According to r2SCAN, Au1 Ra3 in Immm has a magnetization M of 0.00 μB per atom.
According to r2SCAN, Ba2NiGa in Cmcm has a magnetization M of 0.02 μB per atom.
According to r2SCAN+rVV10, As1 Br2 Hf1 Zr1 in P3m1 has an average volume per atom of 24.3 Å³ per atom.
At the PBEsol level, Ba5 O6 in Cm shows a magnetization M of 0.00 μB per atom.
According to r2SCAN+rVV10, Cs1 Sb1 Te1 in P21/m has a magnetization M of 0.00 μB per atom.
At the r2SCAN level, Nb1 S4 Ti1 in Pmma (remark: the magnetic order is undecided) shows a magnetization M of 0.17 μB per atom.
At the HSE06 level, Ac1 Na1 S2 in R-3m shows a calculated minimum direct band gap of 4.04 eV, a theoretical density of 4.76 g/cc and an E_compound − E_competing phases of 7 meV atom⁻¹.
According to r2SCAN, Mg2 N3 V1 in C2/m has an E_f of -1.04 eV per atom.
According to r2SCAN+rVV10, Bi1 Cl1 O2 Pb1 in I4mm has an average volume per atom of 19.1 Å³ per atom. When Bi1 Cl1 O2 Pb1 (Cmcm) is measured, the volume is 19.49 Å³/atom (diffraction).
According to r2SCAN, SnMoO3F2 in P1 has a magnetization M of 0.00 μB per atom.
According to r2SCAN+rVV10, quasi-harmonic to first order, K4BeSb2 in R-3m has a direction-averaged linear expansion coefficient α_L(300 K) computed with the r2SCAN functional of 24.1 10⁻⁶/K and an average Grüneisen parameter at 300 K (r2SCAN) of 1.07.
According to r2SCAN+rVV10, Bi1 Nb1 Se2 in P-6m2 has an average volume per atom of 24.1 Å³ per atom.
At the HSE06 level, IrPS in Pmn21 shows a calculated E_g of 2.09 eV.
At the r2SCAN level, Ga3 Re1 in Pnma shows an average volume per atom of 16.1 Å³ per atom.
According to r2SCAN+rVV10 with independent particles and r2SCAN+rVV10's gap, ordered Ga0.5Al0.5Sb in R3m has an IPA optical dielectric constant of 12.78 and a spread of the absorption onset energy E_onset between polarisations of 0.21 eV.
According to r2SCAN+rVV10, Ca1 In5 N2 in R-3m has a signed spin polarisation of the current (majority +, minority −) of 0.0 %, a r.m.s. velocity on the Fermi surface of 9.79 10⁵ m/s, a smallest principal plasma frequency of 1.20 eV, a ρλ product of 29.7 10⁻¹⁶ Ω m², a resistivity–mean free path product along the most favorable axis of 20.7 10⁻¹⁶ Ω m² and a product of bulk resistivity and mean free path along the least favourable axis of 236.6 10⁻¹⁶ Ω m².
At the r2SCAN level, Au3 In2 Li6 Sb1 in I-4m2 shows a magnetization M of 0.00 μB per atom.
At the r2SCAN+rVV10, averaged at 300 K level, B1 yttrium(III) nitride shows an average effective mass of holes of 0.50 m_0.
At the HSE06 level, Al4CO4 in Cm shows a calculated minimum direct band gap of 4.97 eV.
According to r2SCAN, ZnGaSnP3 in Cc has an average electron effective mass of 0.16 m_0.
At the r2SCAN level, Hf1 Mo2 in Fd-3m shows a magnetization M of 0.00 μB per atom.
At the the Wannier-Mott model (on r2SCAN's masses and permittivity) level, double perovskite Ba2MgMoO6 shows a Wannier-Mott exciton binding energy of 0.531 eV and an effective Bohr radius of the Mott-Wannier exciton of 3.0 angstrom.
According to HSE06, Au1 K1 S4 Sn1 in P-1 has a calculated E_g of 2.25 eV.
According to r2SCAN, Ne1 P12 Rh4 in Im-3 has an E_f of -0.62 eV per atom.